Simulation summary

At the HSEsol level, cubic TaTlSrBaO<sub>6</sub> (space group F-43m) (remark: doubtful: the cell and its end members may not have kept one structure) shows an energy of mixing from Sr2TlTaO6 and Ba2TlTaO6 in the Fm-3m structure of 2.560 meV/atom.
According to DFT-LDA, tetragonal Ir<sub>2</sub>TaZr<sub>5</sub> (space group P-4m2) (lattice fixed to that of Ti<sub>5</sub>TaIr<sub>2</sub>) has a density of states within about 0.2 eV of the Fermi level of 0.842 states/eV per atom.
According to DFT (PBEsol), monoclinic GeSiCSn (space group Cc) (at a pressure of 10 GPa) has a lowest optical phonon at the zone centre (negative if imaginary) of 85.15 cm⁻¹.
Measurements on unstrained Pt2V (Immm) find a volume of 14.39 Å³/atom (diffraction). According to hybrid DFT (HSE06), MoPt2-type Pt<sub>2</sub>V ((010) biaxial strain, ε = -2.25%) has a volume of 13.9 Å³ per atom.
According to DFT (PBEsol), monoclinic ScNbO<sub>4</sub> (scandium niobate) (space group C2/m) has a volume of 13.6 Å³ per atom.
According to MACE-MPA-0 (machine-learned potential), tetragonal SnTaBa<sub>2</sub>O<sub>6</sub> (space group P4/mmm) (uniaxially strained by -1.5% along [110]) (remark: without LO-TO splitting) has a highest zone-center phonon frequency of 541 cm⁻¹.
According to mTASK, rhombohedral BaSb<sub>2</sub>B<sub>2</sub>O<sub>7</sub> (space group R32) has a hole mass (harmonic mean over directions) of 1.036 m_e.
According to GW (G₀W₀@PBE), trigonal SrGe<sub>2</sub>Te<sub>3</sub> (space group P-3m1) has a calculated band gap of 1.47 eV.
At the PBEsol+DMFT level, tetragonal AlNi<sub>4</sub>CuP (space group P4/mmm) shows a largest lasting moment of a d shell in the paramagnet of 0.047 μB, a largest instantaneous moment of a d shell of 0.979 μB and a mass enhancement of the quasiparticles of 1.243.
According to DFT (PBEsol), Cs2KZrOH5 (space group I4mm) (-1% uniaxial strain along [100]) has an energy relative to the unstrained cell of 0.195 meV/atom and a uniaxial stress, positive in tension of -0.314 GPa.
According to hybrid DFT (HSE06), hexagonal Zr<sub>4</sub>SiC<sub>2</sub>S (space group P-6m2) has a calculated band gap of 0.00 eV.
According to DFT (r2SCAN), orthorhombic ZnNiRuY<sub>2</sub> (space group Imm2) has a calculated band gap of 0.00 eV.